{"compound": "Cu3Mo2O9", "space_group": "Pnma", "measured": "ordered moment 0.74 μB (for Cu, the largest of the copper sites' moments, at 1.6 K, by neutron diffraction, on a powder)", "method": "r²SCAN+U+rVV10", "max. atomic moment [μB]": 0.73, "magnetization [T]": 0.00, "min(E_non-FM) − E_FM [meV per magnetic atom]": -12}
{"compound": "SrAgTeF", "space_group": "P4/nmm", "method": "r²SCAN+rVV10", "volume [Å^3/atom]": 22.3}
{"compound": "Ge3Se4", "space_group": "P2_12_12_1", "system": "start: HSE06", "method": "GW (G0W0@HSE06)", "calculated VBM–CBM gap [eV]": 2.22}
{"compound": "Bi6PbTe10", "space_group": "R-3m", "method": "HSE06", "calculated E_g (direct) [eV]": 0.85, "calculated SOC-corrected band gap [eV]": 0.09}